Computed values

Q: What does GGA-PBEsol give for Cu₂CdSiSTe₂Se [No. 8] (+1.2% [100]/[010] shear strain)?
A: The calculated smallest direct gap is 0.290 eV.

Task: estimate the WC result for the Rb-Mg-Bi compound RbMgBi [No. 129].
Answer: hole mass (harmonic mean over directions) 0.404 m_e

Q: What does GGA-PBEsol give for antifluorite dimagnesium carbide ((110) in-plane biaxial strain of +2.25%, no out-of-plane cell relaxation)?
A: The lowest optical phonon at the zone centre (negative if imaginary) is 345.9 cm⁻¹.

Task: estimate the PET-MAD-S 1.6 (machine-learned potential) result for LaYAgAl [P4mm].
Answer: bulk modulus 54 GPa

Q: What does HSE give for SrCdSn [P63mc]?
A: The energy of formation is -0.59 eV per atom.

Task: estimate the BEEF-vdW result for Cs₂CaH₂F₂ [No. 139] (pressure: 2 GPa).
Answer: volume 22.4 Å³ per atom

Q: What does LDA give for β-Ga2Se3 [Cc] (+1.6% biaxial strain in the (001) plane)?
A: The volume is 24.5 Å³ per atom.
Experiment gives unstrained Ga2Se3 (Cc) a volume of 24.56 Å³/atom (diffraction).

Task: estimate the r2SCAN+SOC result for ZrV₂CuN (zirconium vanadium copper nitride) [No. 123] (lattice parameters set to ZrTi₂CuN values).
Answer: density of states within about 0.2 eV of the Fermi level 0.711 states/eV per atom